First-principles data

According to r²SCAN, Hf2Ti2O (P4/mmm) (on the lattice of Hf2Zr2O) has a ⟨dNN⟩ of 2.439 Å and an average nearest-neighbor distance at the 2-coordinate Ti site of 2.279 Å.
According to M08-SO, rhombohedral MgMnC₂O₆ (R3̄, No. 148) (biaxial ε∥ = -1.5%, (101̄0) plane) has a calculated bandgap energy of 9.2 eV.
According to M06-SX, orthorhombic Sr₂ZnSbBi (Pmmn, No. 59) has a calculated bandgap energy of 0.3 eV.
According to TM, hexagonal CuZrSn intermetallic (P6₃mc, No. 186) has a calculated bandgap energy of 0.0 eV.
At the optB88-vdW level, HfMo3 (P4/mmm) shows a calculated bandgap energy of 0.0 eV.
At the PBEsol level, monoclinic ScGa₂ intermetallic (P2₁/m, No. 11) shows a N(E) within ~0.4 eV of EF of 0.580 states/eV per atom and a frequency of the highest optical mode at Γ in the computed cell of 272.7 1/cm.
At the HSE06 level, Li3PTe4 (P-43m) shows an elastic stiffness constant C44 of 2.32 GPa, a VRH Poisson's ratio of 0.287, a polycrystalline longitudinal sound velocity of 1.999 km/s, a transverse sound velocity vt of the polycrystalline aggregate of 1.092 km/s and a Debye temperature from elastic wave velocities of 106.1 K.
At the PBEsol level, orthorhombic La₂Se₃S (Imm2, No. 44) (remark: doubtful) shows a static relative permittivity of 16.
At the HSE06 level, hcp iridium (biaxial ε∥ = +2.4%, (112̄0) plane) shows a lowest q = 0 optical phonon frequency ν_opt (minus sign if imaginary) of 107.4 1/cm.
At the PET-MAD-S 1.6 (machine-learned potential) level, Hg2ZnSTe2 (Cm) (remark: without LO-TO splitting) shows a highest optical phonon frequency at Γ of 289 1/cm.
According to r2SCAN+D3(BJ)-ATM, Li6SbO5I (F-43m) (on the lattice of Li6PO5I) has a calculated bandgap energy of 3.2 eV.
At the PBEsol level, rhombohedral LiYSe₂ (lithium yttrium selenide) (R3̄m, No. 166) shows a lowest q = 0 optical phonon frequency ν_opt (minus sign if imaginary) of 131.0 1/cm and a c-axis lattice thermal conductivity at 300 K of 1.217 W/mK.
According to rev-vdW-DF2, cubic Cs₂NaIrCl₆ (cesium sodium iridium chloride) (Fm3̄m, No. 225) (uniaxial strain ∥ [110]: +1.6%) has an average volume per atom of 28 Å^3/atom.
At the PET-MAD-S 1.6 (machine-learned potential) level, tetragonal Cu₂InAlSe₄ (copper indium aluminum selenide) (I4̄, No. 82) shows a frequency of the highest optical mode at Γ in the computed cell of 337.5 1/cm.
At the PBEsol level, orthorhombic HfSi₂C₃ (Imm2, No. 44) shows a calculated direct band gap of 0.396 eV.
At the HSE06 level, trigonal MgZn₂SeTe₂ (P3m1, No. 156) shows a calculated direct band gap of 1.535 eV.
At the r²SCAN level, hexagonal CsAcTe₂ (cesium actinium telluride) (P6₃/mmc, No. 194) shows a lattice parameter a of 4.899 Å, a unit-cell parameter c of 17.95 Å, a theoretical density of 5.476 g/cm^3 and a ⟨dNN⟩ of 3.494 Å.
According to PBEsol, trigonal Mo₂Ge (molybdenum germanide) (P3̄1m, No. 162) (remark: doubtful: it relaxed to a cell whose proportions differ from the given one's by over 8%) has a formation energy from the elements of 0.4 eV per atom.
According to LDA, hexagonal SrHOI (P6₃mc, No. 186) has a lowest q = 0 optical phonon frequency ν_opt (minus sign if imaginary) of 27.05 1/cm, an average high-frequency dielectric constant of 3.749, a directionally averaged long-wavelength refractive index of 1.936 and a birefringence (ne − no) of -0.018.
According to PET-OMAD-S (machine-learned potential), rocksalt rubidium hydride has an average volume per atom of 26 Å^3/atom. As measured, it has a volume of 27.50 Å³/atom (diffraction).
At the vdW-DF-cx level, orthorhombic AgCu₅Sn₂ intermetallic (Amm2, No. 38) (remark: doubtful: it includes the strain energy of another functional's geometry) shows a formation energy from the elements of 0.0 eV per atom.
According to PBEsol, tetragonal EuLiSF (P4/nmm, No. 129) has an elastic stiffness constant C44 of 43.01 GPa, a maximum atom-resolved spin moment of 6.740 μB, a VRH Poisson's ratio of 0.232, a polycrystalline longitudinal sound velocity of 4.465 km/s, a transverse sound velocity vt of the polycrystalline aggregate of 2.637 km/s and a Debye temperature from elastic wave velocities of 342.5 K.
According to MACE-MPA-0 (machine-learned potential), orthorhombic Zr₂NbCo₂ intermetallic (Immm, No. 71) (biaxial ε∥ = +2.4%, (001) plane) (remark: without LO-TO splitting) has a highest optical phonon frequency at Γ of 213 1/cm.
At the LDA level, Be2Hg4TeSe5 (Cm) (remark: doubtful: it includes the strain energy of another functional's geometry) shows a ΔH_mix relative to BeHg₂Te₃ (Cmc21) and BeHg₂Se₃ (Cmc21) of 12.12 meV atom⁻¹.